DFT results

* tetragonal YCaSbS (P4/mmm): GGA-PBEsol (remark: without LO-TO splitting) top zone-centre optical mode 269 cm-1
* hexagonal GaInTe2 (P-6m2): GW (G0W0@PBE) (remark: doubtful: the step to a band edge, which was taken from another method's bands, may not hold here) calculated E_gap 0.78 eV
* tetragonal CuZr (P4/nmm), in the ZrAg lattice: PW91 calculated E_gap 0.00 eV
* trigonal CdPb2S3 (P-3m1): GGA-PBE (remark: doubtful) electron effective mass 0.19 m₀
* tetragonal Ni4Mn (I4/mmm): LAK magnetization M 1.34 μB per atom; vs experiment: Ni0.8Mn0.2 (alloy): saturation moment per atom = 0.43 μB (96 K, at elevated temperature, not extrapolated to 0 K, magnetization)
* tetragonal Hg2Cd3Se5 (I-4m2), -3.6% (110) biaxial strain: PET-OMat-S (machine-learned potential) average volume per atom 29.5 Å3/atom
* orthorhombic Ti3HfO8 (C222): GGA-PBEsol softest optical mode frequency at q = 0 (negative if unstable) 76.58 cm-1, ε∞ (isotropic average) 5.977, n∞ (orientational average) 2.445
* CuMnV2Te7 (C2): PET-OMat-S (machine-learned potential) (remark: doubtful: it relaxed to a cell whose proportions differ from the given one's by over 8%) average volume per atom 29.8 Å3/atom
* orthorhombic VGaHg4O8 (F222), +3.6% shear deformation between [001] and [010]: PBE+D3(BJ) E(ε) − E(0) 0.347 meV atom⁻¹, shear stress σs 0.203 GPa
* Fe5Cu3 (I4/mmm): GGA-PBE magnetization M 1.60 μB per atom
* wurtzite cadmium telluride, [1-100] axis strained uniaxially by -1%: GGA-PBEsol mean transverse normal strain 0.336 %
* cupric oxide (CuO), nanosheet, +1.2% in-plane uniaxial strain perpendicular to the shortest lattice vector: GGA-PBEsol DOS within ~0.2 eV of EF 0.440 states/eV per atom, uniaxial membrane stress (negative in compression) 0.863 N/m
* tetragonal Sn3PbBa2O9 (P4/mmm): HSE calculated E_gap 2.24 eV
* indium monosulfide (InS), nanosheet, ε = +2.4% along the shortest lattice translation, zero transverse strain: AM05 E(ε) − E(0) 1.722 meV atom⁻¹, uniaxial membrane stress (negative in compression) 1.381 N/m
* triclinic CoAgKO2 (P-1): r²SCAN calculated band gap on the k-point mesh, which may exceed the true gap (0 if below 0.1 eV) 0.00 eV
* defect chalcopyrite zinc indium selenide, -1% (001) biaxial strain: GLLB-SC calculated E_gap 1.92 eV; vs experiment: unstrained ZnIn2Se4 (I-4): band gap = 1.82 eV